Simulation summary

We ran PBEsol on RuTiSr₃O₇ in I4mm, No. 107 (remark: doubtful) and found that its magnetic moment per atom is 0.03 μB/atom.
We ran LDA on ideal beta-cristobalite GeO2 in Fd-3m and found that its density is 2.827 g/cm³, its average nearest-neighbour interatomic distance is 1.709 Å, its length of lattice vector a is 7.893 Å and its ⟨d⟩ from the Ge site to its 4 NNs is 1.709 Å. Experiment gives GeO2 (tetragonal, P42/mnm) a density of 6.239 g/cm³ (298 K).
We ran PET-MAD-S 1.6 (machine-learned potential) on Al₇N₄P₃ in R3m, No. 160 and found that its volume is 14.1 Å3/atom.
When InGaAlN3 in P3m1 is calculated with PBE+D3(BJ) (remark: doubtful: it includes the strain energy of another functional's geometry), the E_f is -0.57 eV per atom.
We ran PBEsol on CaIn2Si2 in P4mm (+3% biaxial strain in the (001) plane) and found that its volume is 28.2 Å3/atom.
We ran MACE-MPA-0 (machine-learned potential) on Ni₉PtMn₂ in P4/mmm, No. 123 and found that its E_f is -0.10 eV per atom.
We ran r2SCAN on InGaZnO4 in R3m (-1.5% biaxial strain in the (0001) plane) and found that its computed smallest direct gap is 1.774 eV. Measurements on unstrained InGaZnO4 (R-3m) find a band gap of 3.5 eV (single crystal).
We ran PBEsol on Cu₄Au₃ in Imm2, No. 44 and found that its volume is 13.8 Å3/atom.
We ran PBEsol on barium dichloride (BaCl₂) in Pnma, No. 62 and found that its longest Cl bond length in the first coordination shell is 3.836 Å.
We ran PBE on WHfO₄ in P4/mmm, No. 123 (+1.5% axial strain in the [001] direction) and found that its N(E) within ~0.2 eV of EF is 0.784 states/eV per atom.
When ZrSiC₂ in P3m1, No. 156 (biaxially strained by +2% in the (0001) plane) is calculated with LDA, the computed smallest direct gap is 0.819 eV.
When B1 zirconium mononitride is calculated with PBE, the N(E) within ~0.2 eV of EF is 0.334 states/eV per atom, the average band velocity magnitude at EF is 10.16 10⁵ m/s, the shear modulus (VRH average) is 150.9 GPa, the VRH Young's modulus is 377.5 GPa, the C11 is 539.2 GPa and the C12 is 109.7 GPa. Measurements on ZrN (Fm-3m) find a shear modulus of 153 GPa (rock salt, average shear modulus), a Young's modulus of 510 GPa (fcc), a C11 of 471 GPa (rock salt) and a C12 of 88 GPa (295 K, neutron scattering).
When GaIn₃P₂As₂ in Cm, No. 8 is calculated with PBE, the volume is 26.5 Å3/atom.
When hexagonal molybdenum(IV) telluride (biaxially strained by +0.75% in the (0001) plane) is calculated with rev-vdW-DF2, the electron band mass is 0.51 m_e.
We ran PBE on ordered WSe₀.₅Te₁.₅ in P3m1, No. 156 and found that its computed electronic band gap is 0.61 eV.
We ran PBE on europous carbonate (EuCO₃) in R3m, No. 160 (12 GPa) and found that its length of lattice vector a is 5.042 Å, its cell parameter along the c axis is 7.498 Å, its density is 6.397 g/cm³, its average nearest-neighbour interatomic distance is 1.531 Å, its smallest first-neighbour distance of carbon is 1.294 Å and its longest C bond length in the first coordination shell is 1.294 Å.
When ZrNiSi2 in Pmc21 (+1% biaxial strain in the (100) plane) is calculated with r2SCAN, the volume is 15.1 Å3/atom.
We ran MACE-MPA-0 (machine-learned potential) on cubic lead zirconium oxide (optimization started from an orthorhombic Pmmm cell) and found that its volume is 14.9 Å3/atom. Measurements on PbZrO3 (Pbam) find a volume of 14.27 Å³/atom (100 K, diffraction).
We ran r2SCAN on Ta₃W₂ in Fmmm, No. 69 (lattice fixed to that of W₂Mo₃) and found that its frequency of the lowest Γ-point optical mode (negative values denote imaginary frequencies) is 76.53 cm-1.
We ran GFN1-xTB (tight binding) on WMoS4 in C2/m (at 1.5 GPa) and found that its reciprocal of the direction-averaged inverse hole effective mass is 0.759 m_e.
When NbRuSr₂O₆ in I4/m, No. 87 (-3% axial strain in the [110] direction) is calculated with PBEsol, the volume is 12.1 Å3/atom.
When TiZrSr₂O₆ in P4/mmm, No. 123 is calculated with PBEsol (remark: doubtful: it includes the strain energy of another functional's geometry), the E_f is -3.27 eV per atom.
When HgSiNAs in P3m1 is calculated with PBE, the frequency of the lowest Γ-point optical mode (negative values denote imaginary frequencies) is 51.66 cm-1.
We ran EAM (force field) on Ni₃Co₅Fe₈ in P2/m, No. 10 (biaxially strained by -0.8% in the (001) plane) (remark: doubtful: it relaxed to a cell whose proportions differ from the given one's by over 8%) and found that its volume is 11.4 Å3/atom.
We ran PBE+D3(BJ) on 6H-ZnSe in P63mc and found that its computed electronic band gap is 1.12 eV. Experimentally, ZnSe (phase not stated) has a band gap of 2.7 eV (300 K, direct; zincblende and wurtzite not distinguished).
When AsSbSe₂Te in P2/m, No. 10 is calculated with PET-MAD-S 1.6+D3(BJ) (machine-learned potential), the E_f is -0.10 eV per atom.
When Sn₂CGe in R3m, No. 160 (biaxially strained by -1.5% in the (10-10) plane) is calculated with SevenNet-0 (machine-learned potential), the volume is 21.3 Å3/atom.
When ordered CdSe₀.₅Te₀.₅ in R3m, No. 160 is calculated with bond-order (force field), the energy per atom referenced to the Cm structure is 6.07 meV/atom.
When β-trimagnesium diarsenide is calculated with SevenNet-0 (machine-learned potential), the E_f is -0.58 eV per atom. As measured, Mg3As2 (phase not stated) has a formation enthalpy of -371.5 kJ/mol (298 K).
We ran r2SCAN on elemental mercury (Hg) in P6/mmm, No. 191 (-0.8% axial strain in the [0001] direction) and found that its volume is 27.3 Å3/atom. In experiments on unstrained Hg (P21/c), the volume is 45.13 Å³/atom (diffraction).
We ran PBE on Rb2MoO4 in C2/m (remark: doubtful) and found that its electron band mass is 2.21 m_e.
When CrCsP₂Te₇ in C2, No. 5 (+2% axial strain in the [100] direction) is calculated with PBE, the volume is 40.4 Å3/atom.